First-principles data

| compound | space group | system | functional | remark | result | measured |
|---|---|---|---|---|---|---|
| YScTaNbO8 | P2 | +2% [100] uniaxial strain | r²SCAN | - | longest Y bond length in the first coordination shell 2.378 angstrom; average lateral strain -1.016 % | - |
| BaOsF6 | R-3 | - | GGA-PBEsol | - | net spin moment 0.25 μB/atom | - |
| MgGe2 | R-3m | - | MS-B86bl | - | average volume per atom 21.0 Å^3/atom | - |
| alpha-PbO2 | Pbcn | -0.8% uniaxial strain along [100] | LDA | doubtful: it relaxed to a cell whose proportions differ from the given one's by over 8% | energy relative to the unstrained structure 0.512 meV atom⁻¹; σ (uniaxial, tension positive) -1.510 GPa | - |
| MnNi6Ga | P-6m2 | - | r2SCAN+rVV10 | - | net spin moment 0.84 μB/atom | - |
| hcp Y | P63/mmc | - | SCAN | - | N(E) within ~0.2 eV of EF 1.837 states/eV per atom; mean Fermi velocity ⟨vF⟩ 2.944 10⁵ m/s | - |
| Mg3Zn4S5Se2 | R3m | - | MACE-MPA-0 (machine-learned potential) | - | average volume per atom 22.6 Å^3/atom | - |
| HfZrB | P2/m | (001) in-plane biaxial strain of -0.8% | MACE-MPA-0 (machine-learned potential) | - | energy relative to the unstrained structure 1.962 meV atom⁻¹; ⟨σ∥⟩ (tension positive) -2.385 GPa | - |
| Hf3SiC | Cmcm | (001) in-plane biaxial strain of -2.4%, no out-of-plane cell relaxation | PET-OMAD-S (machine-learned potential) | - | energy relative to the unstrained structure 20.89 meV atom⁻¹; ⟨σ∥⟩ (tension positive) -9.145 GPa | - |
| BaMnSb2O8 | C2/m | on the lattice of BaMnAs2O8 | HSE | - | net spin moment 0.25 μB/atom | - |
| BeSb2 | P2_1/c | 5 GPa | GAM | doubtful | average electron effective mass 0.23 m0 | - |
| Hf3GaC | Cmcm | - | PET-OMat-S (machine-learned potential) | - | bulk elastic modulus 146 GPa | - |
| Pb3CdSSe3 | P4mm | - | vdW-DF2 | without LO-TO splitting | maximum zone-center phonon frequency (no LO-TO splitting) 150 cm⁻¹ | - |
| CrRh6Au | P4/mmm | - | GGA-PBEsol | - | net spin moment 0.04 μB/atom | - |
| Co4NiCu3 | R-3m | (10-10) in-plane biaxial strain of +1%, no out-of-plane cell relaxation | GGA-PBEsol | - | N(E) within ~0.2 eV of EF 1.086 states/eV per atom; spin polarization near EF -72.25 %; highest spin magnetic moment among all atomic sites 1.627 μ_B; ⟨σ∥⟩ (tension positive) 4.491 GPa | - |
| ScB2N3 | P-6m2 | - | r2SCAN+rVV10 | - | average volume per atom 9.9 Å^3/atom | - |
| BaSrTl4S4 | P2/m | - | r2SCAN+rVV10 | - | length of lattice vector a 7.472 angstrom; b-axis lattice constant 4.302 angstrom; lattice constant c 9.637 angstrom; crystallographic density Dx 6.498 g/cm^3; nearest-neighbor distance averaged over all atoms 2.967 angstrom; cell angle beta (conventional cell) 105.0 deg | - |
| TeSe3O8 | C2 | - | SCAN+rVV10 | doubtful: it includes the strain energy of another functional's geometry | formation energy -0.90 eV atom⁻¹ | - |
| LaFe4Al8 | I4/mmm | ferromagnetic (110) sheets with alternating magnetization | r²SCAN | - | calculated bandgap energy 0.00 eV | - |
| Ba4PbSeI2 | P2/m | (001) in-plane biaxial strain of -1.5% | GGA-PBEsol | - | energy relative to the unstrained structure 2.192 meV atom⁻¹; ⟨σ∥⟩ (tension positive) -0.494 GPa | - |
| Ni2GaS3 | Cm | Imm2 atomic arrangement | r2SCAN-L | doubtful: it includes the strain energy of another functional's geometry | energy difference ΔE with respect to the Cc ordered configuration 6.581 meV atom⁻¹ | - |
| Sr2Cu3GaSn4 | P-4m2 | - | PET-MAD-S 1.6 (machine-learned potential) | without LO-TO splitting | maximum zone-center phonon frequency (no LO-TO splitting) 204 cm⁻¹ | - |
| NbIr2Al | Fm-3m | - | SCAN | doubtful: it includes the strain energy of another functional's geometry | formation energy -0.66 eV atom⁻¹ | - |
| Pt2Sn3 | P2_1/m | (010) in-plane biaxial strain of +3% | BEEF-vdW | - | average volume per atom 24.5 Å^3/atom | unstrained Pt2Sn3 (P63/mmc): volume 21.08 Å³/atom (diffraction) |
| Ga3NP2 | P3m1 | - | WC | - | formation energy -0.21 eV atom⁻¹ | - |
| YTiZr6Cu4 | I4mm | - | HSE | - | average volume per atom 19.6 Å^3/atom | - |
| Fe2S3 (ferric sulfide) | P-31c | - | PBEsol+DMFT | - | calculated bandgap energy 0.00 eV | - |
| LiSeAsS | Cm | - | PBEsol+D3(BJ) | doubtful | average electron effective mass 0.12 m0 | - |
| Ti4NbW3Cu4 | P-1 | - | HSE12s | doubtful: it includes the strain energy of another functional's geometry | energy difference ΔE with respect to the I4mm ordered configuration 1.402 meV atom⁻¹ | - |
| CuCl2 (copper(II) chloride) | - | ultrathin sheet | GGA-PBEsol | doubtful | b-axis lattice constant 6.885 angstrom | - |
| ZrSnPtSe6 | P3m1 | - | r2SCAN+D3(BJ) | - | average volume per atom 24.3 Å^3/atom | - |
| YRh2InGe | P4/nmm | - | SCAN | doubtful: it includes the strain energy of another functional's geometry | formation energy -0.91 eV atom⁻¹ | - |